Compound	Space group	System	Theory	Remark	Volume [Å³/atom]	lab value
SrCa5As3At3	Cm	at 6 GPa	PET-MAD-S 1.6+D3(BJ) (machine-learned potential)	-	28.2	-
RbC2O2	C2/m	-	OFR2	doubtful: it relaxed to a cell whose proportions differ from the given one's by over 8%	15.8	-
ordered Ga₀.₅Al₀.₅As	Pmm2	-	PET-OMAD-S (machine-learned potential)	-	22.8	-
V₂WSi₆	C222	-	GGA-PBEsol	-	12.8	-
B19 TiAu	Pmma	+1% biaxial strain in the (001) plane	AM05	-	16.5	unstrained TiAu (Pm-3m): volume 17.23 Å³/atom (diffraction)
Y2ScInO	P4/mmm	-	LDA	-	19.1	-
Y3GaSe2	Immm	-	HSE03	-	24.5	-
BaPbHf₂O₆	Imm2	-	r²SCAN	-	14.3	-